First-principles data

r2SCAN predicts that ε-FeSi (space group P213) (no spin) has a K_0 of 244 GPa. In the lab, FeSi (B20, P213) shows a bulk modulus of 172 GPa (powder, X-ray diffraction in multianvil apparatus).

r2SCAN gives Co4 Fe1 Ni8 (space group I4/m) a K_0 of 218 GPa.

r2SCAN+rVV10 gives Hf2 Sb3 Te1 (space group P4mm) a K_0 of 94 GPa.

r2SCAN gives Sc2AlHf2N3 (space group P63/mmc) a K_0 of 183 GPa.

r2SCAN+rVV10 gives Ni1 Pr5 Sb2 (space group Pbam) a K_0 of 58 GPa.

r2SCAN+rVV10 gives As1 Br6 Cs2 Na1 (space group Fm-3m) a K_0 of 22 GPa.

r2SCAN gives In1 Se2 Ta1 (space group P-6m2) a K_0 of 49 GPa.

r2SCAN gives tetragonal La-1111 a K_0 of 82 GPa. When it is measured, the bulk modulus is 100 GPa (powder).

r2SCAN gives Na3La9O3(BO3)8 (space group P-62m) a K_0 of 118 GPa.

r2SCAN gives Hf4 Ir3 Mo1 (space group I4/mmm) a K_0 of 212 GPa.

r2SCAN+rVV10 gives Hf3 N1 Zn3 (space group Fd-3m) a K_0 of 155 GPa.

r2SCAN predicts that Al2 B2 Cr3 (space group Cmmm) has a K_0 of 160 GPa.